First-principles data

GdRu2Si2 (I4/mmm) was studied in r2SCAN, where its net moment equals 1.44 μB/atom. Measurements on it find a saturation moment per atom of 1.4 μB (ThCr2Si2-type tetragonal, forced ferromagnetic, single crystal, 5 K, magnetization).
Within r²SCAN0, MnAl5F18 (P-1) (remark: the magnetic order is undecided) is found to have a net moment of 0.17 μB/atom.
Within r2SCAN, NdTmO2Te (I4mm) (remark: 4f moments left out) is found to have a net moment of 0.00 μB/atom.
Within r²SCAN+rVV10, BeNiO3 (C2/m) is found to have a net moment of 0.00 μB/atom.
Cs3LiMgGaAs3 (Aem2) was studied in HSE06+D3, where its net moment equals 0.00 μB/atom.
Within r2SCAN, PdSbP (P213) is found to have a net moment of 0.00 μB/atom.
CuIn2PS2 (I-4m2) was studied in HSE06, where its net moment equals 0.00 μB/atom.
Y2Bi12HfOsO24 (R-3) was studied in r2SCAN, where its net moment equals 0.00 μB/atom.
Within r²SCAN+rVV10, TeS (P3221) is found to have a net moment of 0.00 μB/atom.
Pb7PdAl16Se16S16 (P2) was studied in HSEsol, where its net moment equals 0.00 μB/atom.
Within r²SCAN+rVV10, ZnInO(PO4) (P212121) is found to have a net moment of 0.00 μB/atom.
Ta8N13 (C2/m) was studied in r2SCAN, where its net moment equals 0.00 μB/atom.
Within r²SCAN+rVV10, InRh3Te2S3 (P212121) is found to have a net moment of 0.00 μB/atom.
Fe15Cu5Al9 (Cmmm) was studied in r2SCAN, where its net moment equals 0.97 μB/atom.
AlV2O2(BO3) (Pbam) was studied in r²SCAN+U, where its net moment equals 0.00 μB/atom.
Within r²SCAN+rVV10, TiSnSeS2 (Pnma) is found to have a net moment of 0.00 μB/atom.